DFT results

According to DFT-PBEsol, monoclinic Ti4PAsBiSb (space group P2/m) (biaxially strained by +1.5% in the (001) plane) has an average volume per atom of 18.9 Å³ per atom.
At the PET-MAD-S 1.6 (machine-learned potential) level, rhombohedral Pd3S2 (space group R32) shows an average volume per atom of 17.4 Å³ per atom.
At the optB88-vdW level, cubic IrRh3 (space group Pm-3m) shows an average volume per atom of 14.2 Å³ per atom.
According to DFT-PBEsol, trigonal ordered ZnSe0.5Te0.5 (space group P3m1) (under 1 GPa pressure) has an average volume per atom of 24.7 Å³ per atom.
At the DFT (LDA) level, trigonal SnZrS3Te (space group P3m1) shows an average volume per atom of 23.2 Å³ per atom.
According to MACE-MPA-0 (machine-learned potential), wurtzite CdS (space group P63mc) (biaxially strained by +1% in the (11-20) plane) has an average volume per atom of 26.6 Å³ per atom. Experiment gives unstrained CdS (P63mc) a volume of 25.12 Å³/atom (diffraction).
At the DFT (LDA) level, monoclinic In2Te5 (space group C2/m) (uniaxial strain ε = +1.5% along [010]) shows an average volume per atom of 31.8 Å³ per atom. Measurements on unstrained In2Te5 (C2/c) find a volume of 35.19 Å³/atom (diffraction).
At the DFT (LDA) level, cubic AlZn3 (space group Pm-3m) shows an average volume per atom of 14.2 Å³ per atom.
At the DFT (LDA) level, InAl2P2N (space group I-4m2) shows an average volume per atom of 17.2 Å³ per atom.
According to DFT-PBEsol, tetragonal BeTe (space group P42/mnm) has an average volume per atom of 23.1 Å³ per atom.
At the DFT-HSE06 level, cubic CdNaP (space group F-43m) shows an average volume per atom of 21.7 Å³ per atom.
According to DFT-r2SCAN, cubic ordered RuGa0.5Al0.5 (space group Fm-3m) has an average volume per atom of 13.4 Å³ per atom.
At the EAM (force field) level, rhombohedral WTa4 (space group R-3m) shows an average volume per atom of 17.5 Å³ per atom.
At the DFT-r2SCAN level, triclinic GeO2 (space group P1) shows an average volume per atom of 19.7 Å³ per atom. Experiment gives GeO2 (P42/mnm) a volume of 9.20 Å³/atom (diffraction).
According to SevenNet-l3i5 (machine-learned potential), orthorhombic V (space group Fddd) has an average volume per atom of 13.4 Å³ per atom. In the lab, V (Im-3m) shows a volume of 13.85 Å³/atom (diffraction).
According to rVV10, trigonal Ge3SSe5 (space group P3m1) has an average volume per atom of 23.2 Å³ per atom.
According to HSEsol, C38-type AlMnGe (remark: doubtful) has an average volume per atom of 15.9 Å³ per atom. As measured, AlMnGe (P4/nmm) has a volume of 15.15 Å³/atom (diffraction).
At the rVV10 level, monoclinic TiZr3Se2Te6 (space group P2/m) shows an average volume per atom of 29.4 Å³ per atom.
At the HSE06+D3(BJ) level, trigonal SnHf2S2Se4 (space group P3m1) (uniaxial strain ε = -2% along [11-20]) shows an average volume per atom of 22.8 Å³ per atom.
At the DFT-PBEsol level, MgZnCd5Te7 (space group Cm) (at 1 GPa) shows an average volume per atom of 32.3 Å³ per atom.
At the DFT-PBEsol level, cubic LuBa2AsO6 (space group Fm-3m) shows an average volume per atom of 13.3 Å³ per atom.
According to DFT-HSE06, rhombohedral ordered NbGa0.5Al1.5 (space group R-3m) has an average volume per atom of 15.5 Å³ per atom.
According to DFT-HSE06, trigonal ordered Mg0.25Cd0.75Te (space group P3m1) has an average volume per atom of 34.9 Å³ per atom.
According to CHGNet 0.3.0+D3(BJ) (machine-learned potential), orthorhombic LaIBr2 (space group Cmc21) (uniaxial strain ε = +2% along [100]) (remark: doubtful: it relaxed to a cell whose proportions differ from the given one's by over 8%) has an average volume per atom of 32.5 Å³ per atom.